When Cd3SeTe2 (Imm2) is calculated with DFT-LDA, the bulk modulus is 50 GPa.
We ran GGA-PBEsol on In2Al2P3As (Pm) and found that its bulk modulus is 72 GPa.
We ran SevenNet-0 (machine-learned potential) on VIr2TaO8 (Cmm2) and found that its bulk modulus is 218 GPa.
We ran GGA-PBE on wurtzite InSb (P63mc) and found that its bulk modulus is 36 GPa. When InSb (F-43m) is measured, the bulk modulus is 46.7 GPa.
We ran DFT-LDA on rhombohedral perovskite KNbO3 and found that its bulk modulus is 171 GPa. Experimentally, KNbO3 (orthorhombic, Amm2) has a bulk modulus of 143 GPa (300 K, isothermal, Murnaghan fit to 12 GPa, high-pressure X-ray diffraction).
When WMoTe4 (P-6m2) is calculated with rev-vdW-DF2, the bulk modulus is 40 GPa.
When InGaAlP3 (Imm2) is calculated with GFN1-xTB (tight binding), the bulk modulus is 72 GPa.
When cubic BaSnO3 (Pm-3m) is calculated with rigid-ion Morse (force field), the bulk modulus is 154 GPa. Measurements on BaSnO3 (Pm-3m) find a bulk modulus of 178 GPa (cubic perovskite, powder, high-pressure x-ray diffraction).
When TaMo (Cmmm) is calculated with GGA-PBEsol, the bulk modulus is 243 GPa.
We ran rev-vdW-DF2 on Ga4As (P-43m) and found that its bulk modulus is 42 GPa.
When Al3PAs2 (I-4m2) is calculated with GGA-PBE, the bulk modulus is 72 GPa.
We ran PET-OMat-S (machine-learned potential) on HfCrN2 (P-6m2) and found that its bulk modulus is 287 GPa.
We ran GGA-PBE on fcc Pd and found that its bulk modulus is 168 GPa. As measured, Pd (Fm-3m) has a bulk modulus of 180.8 GPa (300 K).
When MnPt5Ni6 (P4/mmm) is calculated with PET-OMat-S (machine-learned potential), the bulk modulus is 198 GPa.
When CoGe (Pm-3m) is calculated with SevenNet-0 (machine-learned potential), the bulk modulus is 184 GPa.
When ZrRuC (P-62m) is calculated with GGA-PBE, the bulk modulus is 248 GPa.
When CaZnZr2O6 (P4/mmm) is calculated with rigid-ion Morse (force field), the bulk modulus is 183 GPa.
We ran MACE-MPA-0 (machine-learned potential) on Mg4CdHgAs4 (Pm) and found that its bulk modulus is 49 GPa.
When InS (Fm-3m) is calculated with DFT-LDA, the bulk modulus is 73 GPa.
When Zn2SeTe (P-4m2) is calculated with Stillinger-Weber (force field), the bulk modulus is 75 GPa.
When WSe3 (Pm-3m) is calculated with PET-MAD-S 1.6 (machine-learned potential), the bulk modulus is 79 GPa.
When Ag4In4Se7S (R3m) is calculated with SevenNet-l3i5 (machine-learned potential), the bulk modulus is 58 GPa.
We ran PET-OMat-S (machine-learned potential) on BaCu3Ga4 (P4/mmm) and found that its bulk modulus is 56 GPa.
We ran DFT-LDA on Ru (Fm-3m) and found that its bulk modulus is 362 GPa. As measured, Ru (hcp, P63/mmc) has a bulk modulus of 348 GPa (powder, 300 K, diamond-anvil cell x-ray diffraction).
When 3R graphite (C) (initial space group R-3m, form 1) is calculated with optB88-vdW, the bulk modulus is 156 GPa. Experiment gives C (diamond, Fd-3m) a bulk modulus of 433 GPa.
When GaB3N3P (Pmm2) is calculated with MACE-MPA-0+D3(BJ) (machine-learned potential), the bulk modulus is 99 GPa.
We ran GGA-PBE on Li2TaNbO6 (R-3) and found that its bulk modulus is 143 GPa.
We ran r2SCAN+rVV10 on bcc Fe (Im-3m) and found that its bulk modulus is 179 GPa. Experiment gives it a bulk modulus of 164 GPa (alpha (bcc), powder, 298 K, X-ray diffraction in diamond anvil cell).
When HfAl (P4/mmm) (in the unit cell of TiAl) is calculated with r2SCAN meta-GGA, the bulk modulus is 197 GPa.
When SrCaHf2O6 (P4/mmm) is calculated with MACE-MPA-0 (machine-learned potential), the bulk modulus is 167 GPa.
We ran MACE-MPA-0 (machine-learned potential) on VNb2TaC4 (R3m) and found that its bulk modulus is 321 GPa.
We ran GGA-PBEsol on SnCdS2 (P4/mmm) and found that its bulk modulus is 70 GPa.